First-principles data

Within r2SCAN meta-GGA, the Nb_Ir defect in Sr4IrO6 (strontium iridium oxide) [#167] (on 1 of 4 sublattice sites) is found to have a cell length a of 9.772 angstrom, a lattice parameter c of 11.91 angstrom, an avg. dopant–NN distance (6 neighbors) of 2.009 angstrom and a per-atom volume change ΔV/V0 of 0.967 %.
Mg substituting for In in Ti3In [Pm-3n] (1 in 8) was studied in r2SCAN meta-GGA, where its cell length a equals 5.234 angstrom, its avg. dopant–NN distance (12 neighbors) equals 2.927 angstrom and its per-atom volume change ΔV/V0 equals 0.032 %.
Within r2SCAN+rVV10, the In_Tl defect in LiTlZnSe2 (lithium thallium zinc selenide) [#156] (with 11.1% indium) is found to have a cell length a of 4.134 angstrom, a lattice parameter c of 7.924 angstrom, an avg. dopant–NN distance (9 neighbors) of 3.397 angstrom and a per-atom volume change ΔV/V0 of 0.020 %.
NaAsS2 [#9] was studied in r2SCAN meta-GGA, where its cell length a equals 12.60 angstrom, its unit-cell parameter b equals 5.759 angstrom and its lattice parameter c equals 5.635 angstrom.
LaRh2 [P63/mmc] was studied in r2SCAN meta-GGA, where its cell length a equals 5.402 angstrom, its lattice parameter c equals 8.910 angstrom, its theoretical density equals 10.17 g/cm³, its mean nearest-neighbour (NN) spacing equals 2.848 angstrom and its smallest interatomic separation equals 2.696 angstrom.
The Co_Au defect in Ba3Au2Zn2As4 (barium gold zinc arsenide) [#164] (on 1 of 6 sublattice sites) was studied in r2SCAN meta-GGA, where its cell length a equals 4.445 angstrom, its lattice parameter c equals 16.72 angstrom, its avg. dopant–NN distance (3 neighbors) equals 2.383 angstrom and its per-atom volume change ΔV/V0 equals -1.233 %.
Within DFT (PBEsol), the Pb_In defect in InGaSe2 (indium gallium selenide) [#31] (with 25% lead) is found to have a cell length a of 3.996 angstrom, a unit-cell parameter b of 4.305 angstrom, a lattice parameter c of 10.95 angstrom, an avg. dopant–NN distance (4 neighbors) of 2.888 angstrom and a per-atom volume change ΔV/V0 of -0.683 %.
Within r2SCAN meta-GGA, the Al_Ga defect (8-fold site) in Ca-Rh-Ga compound CaRhGa3 [#107] (on 1 of 15 sublattice sites) is found to have a cell length a of 4.217 angstrom, a lattice parameter c of 10.70 angstrom, an avg. dopant–NN distance (8 neighbors) of 2.756 angstrom and a per-atom volume change ΔV/V0 of -0.173 %.
Co substituting for Al in AlN [F-43m] (12.5% Co) was studied in r2SCAN meta-GGA, where its cell length a equals 4.382 angstrom, its avg. dopant–NN distance (4 neighbors) equals 1.936 angstrom and its per-atom volume change ΔV/V0 equals 0.853 %.
La4Pd2Sn5 [C2/m] was studied in r2SCAN meta-GGA, where its cell length a equals 14.75 angstrom, its unit-cell parameter b equals 4.695 angstrom, its lattice parameter c equals 11.30 angstrom, its theoretical density equals 7.467 g/cm³, its mean nearest-neighbour (NN) spacing equals 2.939 angstrom and its β (conventional cell) equals 129.3 °.
The In_Cd defect in chalcopyrite CdSnAs2 (with 25% indium) was studied in DFT (PBEsol), where its cell length a equals 6.132 angstrom, its lattice parameter c equals 12.12 angstrom, its avg. dopant–NN distance (4 neighbors) equals 2.667 angstrom and its per-atom volume change ΔV/V0 equals 1.962 %.
Within r2SCAN meta-GGA, the V-Mo compound VMo [#221] is found to have a cell length a of 3.057 angstrom, a theoretical density of 8.538 g/cm³, a mean nearest-neighbour (NN) spacing of 2.647 angstrom and a smallest interatomic separation of 2.647 angstrom.
In the lab, YPdBi (F-43m) shows a = 6.63 Å (half-Heusler (MgAgAs type), single crystal, X-ray diffraction). Within r2SCAN meta-GGA, half-Heusler YPdBi is found to have a cell length a of 6.687 angstrom.
The In_Cd defect in TlCdZrF7 (thallium cadmium zirconium fluoride) [#63] (on 1 of 4 sublattice sites) was studied in HSE06 hybrid DFT, where its cell length a equals 6.895 angstrom, its unit-cell parameter b equals 11.29 angstrom, its lattice parameter c equals 8.591 angstrom, its avg. dopant–NN distance (7 neighbors) equals 2.347 angstrom and its per-atom volume change ΔV/V0 equals 1.416 %.
Within r2SCAN meta-GGA, the Se_As defect (next to 2 Cu and 2 Ge) in CuGe2As3 [#8] (on 1 of 15 sublattice sites) is found to have a cell length a of 6.888 angstrom, a unit-cell parameter b of 11.85 angstrom, a lattice parameter c of 4.014 angstrom, an avg. dopant–NN distance (4 neighbors) of 2.448 angstrom and a per-atom volume change ΔV/V0 of 0.853 %.
Within DFT (PBEsol), Se substituting for B in YB6 [Pm-3m] (1 in 24) is found to have a cell length a of 4.167 angstrom, an avg. dopant–NN distance (5 neighbors) of 2.279 angstrom and a per-atom volume change ΔV/V0 of 5.775 %.
In experiments on Sc2Mn2O7 (Fd-3m), a = 9.586 Å. Within r2SCAN meta-GGA, Sc2Mn2O7 (scandium manganese oxide) [#227] is found to have a cell length a of 9.576 angstrom.
Measurements on PbCO3 (cerussite, aragonite type, Pnma) find a density of 6.55 g/cm³ (specific gravity). PbCO3 [#155] was studied in r2SCAN meta-GGA, where its cell length a equals 5.207 angstrom, its lattice parameter c equals 9.537 angstrom, its theoretical density equals 5.945 g/cm³, its mean nearest-neighbour (NN) spacing equals 1.545 angstrom and its average distance between Pb and its 6 nearest neighbours equals 2.550 angstrom.
In2GaAl2As5 (indium gallium aluminum arsenide) [#119] was studied in r2SCAN meta-GGA, where its cell length a equals 4.126 angstrom and its lattice parameter c equals 29.33 angstrom.
VMo5Ge2 (vanadium molybdenum germanide) [#115] was studied in r2SCAN meta-GGA, where its cell length a equals 4.924 angstrom and its lattice parameter c equals 4.852 angstrom.
The Lu_Pd defect in CsCl-type PdCu (on 1 of 16 sublattice sites) was studied in r2SCAN meta-GGA, where its cell length a equals 2.998 angstrom, its avg. dopant–NN distance (8 neighbors) equals 2.699 angstrom and its per-atom volume change ΔV/V0 equals 1.893 %.
Cu2HgSiS3Se [#8] was studied in HSE06 hybrid DFT, where its cell length a equals 7.854 angstrom, its unit-cell parameter b equals 7.819 angstrom, its lattice parameter c equals 6.553 angstrom, its theoretical density equals 5.431 g/cm³, its mean nearest-neighbour (NN) spacing equals 2.259 angstrom and its β (conventional cell) equals 126.2 °.
Within r2SCAN meta-GGA, the Zn_Pd defect (site 3 of 4) in Cr-Mn-Pd compound Cr2MnPd9 [#123] (on 1 of 36 sublattice sites) is found to have a cell length a of 3.905 angstrom, a lattice parameter c of 11.60 angstrom, an avg. dopant–NN distance (12 neighbors) of 2.724 angstrom and a per-atom volume change ΔV/V0 of -0.322 %.
Within r2SCAN meta-GGA, IrPtGe4 [I41/amd] is found to have a cell length a of 5.952 angstrom, a lattice parameter c of 11.91 angstrom, a theoretical density of 10.67 g/cm³, a mean nearest-neighbour (NN) spacing of 2.566 angstrom and a smallest interatomic separation of 2.560 angstrom.
The Sn_As defect in Ag2CuAsSe4 [#82] (on 1 of 5 sublattice sites) was studied in r2SCAN meta-GGA, where its cell length a equals 5.962 angstrom, its lattice parameter c equals 11.05 angstrom, its avg. dopant–NN distance (4 neighbors) equals 2.555 angstrom and its per-atom volume change ΔV/V0 equals 0.824 %.
Within r2SCAN meta-GGA, Ag2SnTe3 [Fdd2] is found to have a cell length a of 9.169 angstrom, a unit-cell parameter b of 27.52 angstrom and a lattice parameter c of 12.78 angstrom.
Within r2SCAN meta-GGA, the Mn_Pt defect in L12 PtCu3 (on 1 of 8 sublattice sites) is found to have a cell length a of 3.682 angstrom, an avg. dopant–NN distance (12 neighbors) of 2.595 angstrom and a per-atom volume change ΔV/V0 of -0.092 %.
Within DFT (PBEsol), the Ti-Nb-Co-Ag compound TiNbCo4Ag2 [#115] is found to have a cell length a of 3.645 angstrom and a lattice parameter c of 7.789 angstrom.
The Mo_Ti defect in Ti-V compound TiV7 [#166] (on 1 of 4 sublattice sites) was studied in DFT (PBEsol), where its cell length a equals 8.462 angstrom, its lattice parameter c equals 10.30 angstrom, its avg. dopant–NN distance (14 neighbors) equals 2.776 angstrom and its per-atom volume change ΔV/V0 equals -0.263 %.
Within DFT (PBEsol), the Na_In defect in Ni-In compound Ni3In [#194] (on 1 of 6 sublattice sites) is found to have a cell length a of 5.276 angstrom, a lattice parameter c of 4.154 angstrom, an avg. dopant–NN distance (12 neighbors) of 2.656 angstrom and a per-atom volume change ΔV/V0 of 0.129 %.
A (110) film of HfPdCu (about 7 Å thick) was studied in DFT (PBEsol), where its cell length a equals 4.726 angstrom, its unit-cell parameter b equals 8.373 angstrom, its mean nearest-neighbour (NN) spacing equals 2.661 angstrom and its separation of the outermost nuclei along the surface normal equals 4.739 angstrom.
Mg3CrN4 (magnesium chromium nitride) [#31] was studied in HSE06 hybrid DFT, where its cell length a equals 6.536 angstrom, its unit-cell parameter b equals 5.662 angstrom and its lattice parameter c equals 5.144 angstrom.